crystal & space group & case & observed & method & remark & result \\
\hline
BeCdGe2As4 & I-4 & - & - & DFT-PBEsol & - & elastic stiffness constant C$_{13}$ 49.43 GPa; elastic stiffness constant C$_{33}$ 103.6 GPa; elastic stiffness constant C$_{44}$ 49.44 GPa; VRH Poisson's ratio 0.260; polycrystalline longitudinal sound velocity 4.724 km/s; shear sound speed (polycrystalline) 2.691 km/s \\
Nb$_3$CoIr$_2$Al$_6$ & Cmmm, #65 & - & - & SevenNet-l3i5 (machine-learned potential) & doubtful: it relaxed to a cell whose proportions differ from the given one's by over 8% & highest Γ-point phonon frequency of the simulation cell 371.4 1/cm \\
barium hexafluorogermanate & Fm$\bar{3}$m, #225 & - & - & AM05 & - & theoretical electronic band gap 6.56 eV \\
Al$_2$B$_3$N$_5$ & R3m, #160 & at a pressure of 5 GPa & - & DFT-HSE06 & - & theoretical smallest direct gap 5.157 eV \\
Sc$_3$Pt$_2$Ga & P4/mmm, #123 & - & - & MACE-MPA-0 (machine-learned potential) & - & cell volume per atom 18.3 Å³/atom \\
ZrPt8 & I4/mmm & - & - & AM05 & - & electronic DOS in a window of about ±0.4 eV centered on the Fermi energy 0.855 states/eV per atom \\
Cs$_3$Rb$_2$AgSb$_2$ & R$\bar{3}$m, #166 & - & - & DFT (LDA) & doubtful: it includes the strain energy of another functional's geometry & formation energy per atom -0.44 eV atom⁻¹ \\
Rb2Cu2HfS4 & C222 & +3% uniaxial strain along [001] & - & DFT-PBEsol & - & theoretical electronic band gap 2.07 eV \\
Sc$_3$GeTe$_2$ & P$\bar{3}$m1, #164 & - & - & rMS-RPBEl & - & cell volume per atom 24.4 Å³/atom \\
TiAgZnAl & Pmmm, #47 & - & - & DFT-PBEsol & - & formation energy per atom -0.21 eV atom⁻¹ \\
TiCu5 & Cmmm & - & - & r²SCAN+SOC & - & cell volume per atom 12.3 Å³/atom \\
RbGaSbH & P3m1, #156 & - & - & DFT-PBEsol & doubtful: two programs disagree under PBEsol & average electronic part of the relative permittivity 9.613; isotropically averaged refractive index n(λ → ∞) 3.100 \\
BeCdZn$_2$O$_4$ & R3m, #160 & - & - & SevenNet-0 (machine-learned potential) & doubtful: the cell is unstable against strain in DFT & elastic stiffness constant C$_{11}$ 19.26 GPa; elastic stiffness constant C$_{12}$ 225.6 GPa; elastic stiffness constant C$_{13}$ 99.86 GPa; elastic stiffness constant C$_{33}$ 284.5 GPa; elastic stiffness constant C$_{44}$ 21.68 GPa \\
silicon phosphide & P$\bar{3}$m1, #164 & under biaxial strain of +1% in the (0001) plane & unstrained SiP (Cmc21): volume 20.64 Å³/atom (293 K, diffraction) & r²SCAN+D3(BJ) & - & cell volume per atom 20.6 Å³/atom \\
2H-SiC & P63mc & - & SiC (3C, F-43m): smallest direct gap 6.0 eV (298 K) & DFT-PBEsol & - & theoretical smallest direct gap 3.859 eV \\
ordered W$_{0.25}$Mo$_{0.75}$C & P$\bar{6}$m2, #187 & - & - & DFT-PBEsol & - & electronic DOS in a window of about ±0.2 eV centered on the Fermi energy 0.209 states/eV per atom; polycrystalline shear modulus in the Voigt-Reuss-Hill approximation 265.6 GPa; isotropic Young's modulus in the Voigt–Reuss–Hill (VRH) scheme 647.0 GPa; elastic stiffness constant C$_{11}$ 671.0 GPa; elastic stiffness constant C$_{12}$ 229.4 GPa; elastic stiffness constant C$_{13}$ 186.2 GPa \\
V2In & I4/mmm & -1% biaxial strain in the (001) plane & - & DFT-r2SCAN & - & theoretical electronic band gap 0.00 eV \\
V$_2$B$_3$ & Cmcm, #63 & +3% [100] uniaxial strain & - & DFT-r2SCAN & without LO-TO splitting & highest optical phonon frequency at Γ 941 1/cm \\
ZnInAsSe & R3m, #160 & - & - & DFT-PBEsol & - & wavenumber of the lowest-lying optical phonon at the Brillouin zone centre (negative if imaginary) 44.79 1/cm; average lattice thermal conductivity at 300 K 9.702 W/m·K; basal-plane (⊥ c) lattice thermal conductivity at T = 300 K 9.233 W/m·K; κ$_{ph}$ ∥ c at 300 K 10.64 W/m·K; mean κ$_{lat}$ of the monoisotopic crystal at T = 300 K 9.838 W/m·K \\
Rb2MnF4 & I4/mmm & - & - & DFT-PBEsol & doubtful: two programs disagree under PBEsol & largest atomic spin magnetic moment 4.276 μB \\
LaSc3 & P-6m2 & - & - & SevenNet-l3i5 (machine-learned potential) & without LO-TO splitting & highest optical phonon frequency at Γ 204 1/cm \\
Y6P3Te2S & C2/m & - & - & DFT-HSE06 & - & electronic DOS in a window of about ±0.4 eV centered on the Fermi energy 0.292 states/eV per atom; energy of mixing ΔE$_{mix}$ (reference states: Y$_2$PTe and Y$_2$PS, both in space group R$\bar{3}$m) 31.98 meV atom⁻¹ \\
Pt3C & R-3c & - & - & DFT-HSE06 & - & formation energy per atom 0.30 eV atom⁻¹ \\
ordered In$_{0.6}$Al$_{0.4}$As & Imm2, #44 & - & - & r²SCAN+D3(BJ) & - & cell volume per atom 25.7 Å³/atom \\
Hf2N2Se & Immm & - & - & PET-MAD-S 1.6 (machine-learned potential) & - & cell volume per atom 17.5 Å³/atom \\
beryllium & P6$_3$/mmc, #194 & +1.8% [0001]/[11$\bar{2}$0] shear strain & - & DFT-r2SCAN & - & average distance from each atom to its closest neighbor 2.192 Å; minimum first-shell distance around Be 2.192 Å; largest Be–ligand distance in the first coordination shell 2.266 Å \\
RuOI$_2$ & Immm, #71 & - & - & r²SCAN+D3(BJ) & - & ρ$_{calc}$ 6.303 g cm⁻³; average distance from each atom to its closest neighbor 2.290 Å; unit-cell parameter a 3.720 Å; unit-cell parameter b 3.997 Å; unit-cell edge length c 13.14 Å; ⟨d$_{NN}$⟩ (Ru site, 2-fold coordination) 1.860 Å \\
TiRh$_4$Zn$_2$Al & P4/mmm, #123 & - & - & DFT-PBEsol & - & cell volume per atom 13.3 Å³/atom \\
KLaGeF$_6$ & P3, #143 & - & - & RS-DDH & - & theoretical electronic band gap 8.08 eV \\
dinickel boride & P6$_3$/mmc, #194 & - & Ni2B (I4/mcm): band gap 0 eV (metallic, no gap) & DFT-HSE06 & - & theoretical electronic band gap 0.00 eV \\
Cu2GaBTe2Se2 & C2 & - & - & DFT-PBEsol & - & bulk modulus B$_0$ 72 GPa \\
CaAg$_2$In & Fm$\bar{3}$m, #225 & - & - & DFT (LDA) & without LO-TO splitting & highest optical phonon frequency at Γ 213 1/cm \\